Computed values

Crystal	Space group	System	Method	Remark	Result	expt.
PtNi2Ge4	R-3m	-1.2% equibiaxial strain in (0001)	optPBE-vdW	-	density of states within about 0.2 eV of the Fermi level 0.385 states/eV per atom; energy relative to the unstrained cell 3.469 meV/atom; mean in-plane stress, positive in tension -2.795 GPa	-
Hf3RuRh2	P4/mmm	pressurized to 8 GPa	PBEsol	-	density of states within about 0.2 eV of the Fermi level 0.732 states/eV per atom	-
A15 Ti3Ir	Pm-3n	ε_[110] = +0.75%, uniaxial	PBEsol	doubtful: the cells may differ in a second way, such as a distortion that only some of them made, so their differences needn't come from the stated change	density of states within about 0.2 eV of the Fermi level 1.291 states/eV per atom	-
Ti3Fe4	I4/mmm	-	GAM	doubtful	density of states within about 0.2 eV of the Fermi level 1.032 states/eV per atom; spin polarisation near the Fermi level -41.42 %; largest spin moment on one atom 2.366 μB	-
HfTa2C	Cmmm	-	HSE03	-	density of states within about 0.2 eV of the Fermi level 0.427 states/eV per atom; mean Fermi velocity 5.003 10⁵ m/s	-
TaRuFeIn	F-43m	keeping the TaRuFeAl lattice	N12	-	density of states within about 0.2 eV of the Fermi level 0.177 states/eV per atom; mean Fermi velocity 2.375 10⁵ m/s; shear modulus (Hill average) 145.1 GPa; Young's modulus (Hill average) 381.6 GPa; elastic constant C11 520.0 GPa; elastic constant C12 255.2 GPa	-
ordered AlTe0.5S0.5	P4/mmm	-	LDA	-	density of states within about 0.2 eV of the Fermi level 0.354 states/eV per atom; mean Fermi velocity 8.455 10⁵ m/s	-
NbMo7	P4/mmm	-	PBEsol	-	density of states within about 0.2 eV of the Fermi level 0.549 states/eV per atom	-
In7Te	Fm-3m	ε_[110] = +1.5%, uniaxial	r2SCAN	doubtful: the k-mesh, or the interpolation on it, may be too coarse	density of states within about 0.2 eV of the Fermi level 0.354 states/eV per atom; energy relative to the unstrained cell 0.403 meV/atom; uniaxial stress, positive in tension 0.430 GPa	-
Hf3MoN3	R3m	-	PBEsol	-	density of states within about 0.2 eV of the Fermi level 0.742 states/eV per atom	-
Tl3GaAlSb5	Imm2	-	HSE06	-	density of states within about 0.2 eV of the Fermi level 0.022 states/eV per atom	-
MgMnSi	P4/nmm	ε_[001] = +2.4%, uniaxial	PBEsol	-	density of states within about 0.2 eV of the Fermi level 0.507 states/eV per atom; spin polarisation near the Fermi level -1.97 %; largest spin moment on one atom 1.865 μB; magnetocrystalline anisotropy (positive for an easy axis) 0.078 meV/atom; magnetocrystalline anisotropy per volume (positive for an easy axis) 0.821 MJ/m³; orbital moment of the most magnetic element 0.024 μB	-
FeCu2Au	R-3m	-	r2SCAN	-	density of states within about 0.2 eV of the Fermi level 0.551 states/eV per atom; mean Fermi velocity 4.949 10⁵ m/s; spin polarisation near the Fermi level -51.31 %; largest spin moment on one atom 3.064 μB	-
Mo2NbGe2	P4/mbm	-	r2SCAN	doubtful	density of states within about 0.2 eV of the Fermi level 0.799 states/eV per atom	-
CuZrN2	P3m1	-	r2SCAN	-	density of states within about 0.2 eV of the Fermi level 0.938 states/eV per atom; mean Fermi velocity 2.387 10⁵ m/s; shear modulus (Hill average) 68.65 GPa; Young's modulus (Hill average) 184.1 GPa; elastic constant C11 321.1 GPa; elastic constant C12 170.3 GPa	-
Mo2Mn	I4/mmm	on the lattice of Nb2Mn	TPSS	-	density of states within about 0.2 eV of the Fermi level 1.177 states/eV per atom; mean Fermi velocity 2.893 10⁵ m/s; spin polarisation near the Fermi level 47.39 %; largest spin moment on one atom 2.802 μB	-
W2Co	Cmcm	-	HSE06	-	density of states within about 0.2 eV of the Fermi level 0.403 states/eV per atom	-
CaIrGaSn	Cmc21	at 1.5 GPa	HSE06	-	density of states within about 0.2 eV of the Fermi level 0.366 states/eV per atom	-
Pt	Fm-3m	-3.6% uniaxial strain along [001]	MN15-L	-	density of states within about 0.2 eV of the Fermi level 1.682 states/eV per atom; mean Fermi velocity 4.300 10⁵ m/s	-
Lu4CO3	Cmmm	-4.5% equibiaxial strain in (001)	PBEsol	-	density of states within about 0.2 eV of the Fermi level 0.232 states/eV per atom; energy relative to the unstrained cell 65.12 meV/atom; mean in-plane stress, positive in tension -18.83 GPa	-
Co7PtNi2	P3m1	-	r2SCAN	-	density of states within about 0.2 eV of the Fermi level 0.711 states/eV per atom; spin polarisation near the Fermi level -62.04 %; largest spin moment on one atom 1.975 μB	-
La2CuSn6	Amm2	+1% biaxial strain in the (001) plane	vdW-DF-C09	-	density of states within about 0.2 eV of the Fermi level 0.287 states/eV per atom	-
MnFe2Pt2Ni5	P4mm	-	revTPSS	-	density of states within about 0.2 eV of the Fermi level 1.127 states/eV per atom; spin polarisation near the Fermi level -48.64 %; largest spin moment on one atom 3.371 μB	-
nickel	-	ε_[111] = -1.5%, uniaxial	BLYP	-	density of states within about 0.2 eV of the Fermi level 1.662 states/eV per atom; mean Fermi velocity 2.795 10⁵ m/s; spin polarisation near the Fermi level -80.29 %; largest spin moment on one atom 0.616 μB	unstrained Ni (Fm-3m): ordered moment 0.62 μB (for Ni, neutron scattering)
SnCd3Se4	I4/mmm	-1% equibiaxial strain in (001)	r2SCAN	-	density of states within about 0.2 eV of the Fermi level 0.136 states/eV per atom; energy relative to the unstrained cell 2.236 meV/atom; mean in-plane stress, positive in tension -1.318 GPa	-
γ-MoC	P-6m2	+1% uniaxial strain along [1-100]	SCAN	-	density of states within about 0.2 eV of the Fermi level 0.198 states/eV per atom; mean Fermi velocity 5.788 10⁵ m/s; energy relative to the unstrained cell 2.056 meV/atom; uniaxial stress, positive in tension 5.733 GPa	-
TiIrCo4	F-43m	-	WC	-	density of states within about 0.2 eV of the Fermi level 1.251 states/eV per atom; spin polarisation near the Fermi level -57.01 %; largest spin moment on one atom 1.476 μB	-
LiMg2La	Fm-3m	-	r2SCAN	-	density of states within about 0.2 eV of the Fermi level 0.626 states/eV per atom; mean Fermi velocity 3.508 10⁵ m/s	-
Y2CoNi3Si4	P-4m2	-	PBEsol	-	density of states within about 0.2 eV of the Fermi level 0.524 states/eV per atom; spin polarisation near the Fermi level 3.80 %; largest spin moment on one atom 0.411 μB	-
CsCl-type TiAu	-	-	r2SCAN	-	density of states within about 0.2 eV of the Fermi level 0.787 states/eV per atom; mean Fermi velocity 3.583 10⁵ m/s; spin polarisation near the Fermi level 20.43 %; largest spin moment on one atom 0.830 μB	TiAu (Pmma): ordered moment 0.15 μB (for Ti, at 2 K, by neutron diffraction, on a polycrystal)
TaSn2S6	R-3	sheared by +2.25% between the [11-20] and [0001] axes	r²SCAN+rVV10	-	density of states within about 0.2 eV of the Fermi level 0.222 states/eV per atom; energy relative to the unstrained cell 0.314 meV/atom; shear stress 0.189 GPa	-
Fe6Co	R-3m	-	r2SCAN	-	density of states within about 0.2 eV of the Fermi level 0.579 states/eV per atom; spin polarisation near the Fermi level -58.22 %; shear modulus (Hill average) 72.84 GPa; Young's modulus (Hill average) 193.0 GPa; elastic constant C11 285.8 GPa; elastic constant C12 152.8 GPa	-